Computed values

1. monoclinic K3SmAs2S8 (space group C2/c): rev-vdW-DF2 a-axis lattice constant 10.371 angstrom, lattice parameter b 18.668 angstrom, unit-cell edge length c 8.782 angstrom, β 116.56 deg
2. rutile OsO2: revTPSS a-axis lattice constant 4.475 angstrom, unit-cell edge length c 3.211 angstrom; vs expt.: a = 4.51, c = 3.19 Å (tetragonal)
3. orthorhombic PtGe, r2SCAN-optimized structure: RPA formation energy -0.45 eV per atom; vs expt.: formation enthalpy = -90.79 kJ/mol, or -0.4705 eV/atom (direct synthesis calorimetry)
4. Ti2AlN (space group P63/mmc): PBE+D3 a-axis lattice constant 2.957 angstrom, unit-cell edge length c 13.474 angstrom; vs expt.: a = 2.999, c = 13.65 Å
5. monoclinic Cu2GeS3: revPBE+D3 a-axis lattice constant 6.361 angstrom, lattice parameter b 11.107 angstrom, unit-cell edge length c 6.386 angstrom, β 109.09 deg; vs expt.: a = 5.3 Å (on the paper's own axes)
6. Co3O4 (space group Fd-3m): HSE06+D3 (remark: D3 may have made this false) calculated VBM–CBM gap 3.46 eV
7. AuCl3 (space group P21/c): MACE-MPA-0 (a learned potential that was trained on PBE), at its own relaxed structure and not DFT's formation energy -0.26 eV per atom; vs expt.: formation enthalpy = -27 kcal/mol
8. rhombohedral Bi (space group R-3m): r2SCAN+D3 rigidity modulus μ of the isotropic aggregate 16.8 GPa, polycrystalline Young's modulus E 43.3 GPa, isotropic Poisson's ratio 0.286, elastic constant C11 79.6 GPa, elastic constant C12 24.9 GPa, elastic constant C13 23.0 GPa; vs expt.: shear modulus = 12.2 GPa (polycrystal, cast block, average over directions, torsion), Young's modulus = 32 GPa (in tension), Poisson's ratio = 0.33 (isotropic), C11 = 62.3 GPa (trigonal, single crystal, 298 K), C12 = 24.5 GPa (4.2 K, ultrasonic pulse echo), C13 = 24.5 GPa (single crystal, 301 K, adiabatic)
9. andradite (Ca3Fe2Si3O12): AM05 compression modulus 141 GPa; vs expt.: bulk modulus = 159 GPa (andradite, single crystal, isothermal, static compression)
10. HgCdSBr (space group Cmmm): r2SCAN, corrected for spin-orbit coupling formation energy -0.36 eV per atom
11. CuSO4·5H2O (space group P-1): revPBE (remark: it relaxed far from the starting structure) spin moment per Cu atom 0.69 Bohr magnetons
12. orthorhombic SiP (space group Cmc21): r2SCAN+D3 a-axis lattice constant 3.510 angstrom, lattice parameter b 20.463 angstrom, unit-cell edge length c 13.713 angstrom; vs expt.: a = 3.526, b = 20.563, c = 13.666 Å (single crystal, 293 K, single-crystal X-ray diffraction, on the paper's own axes)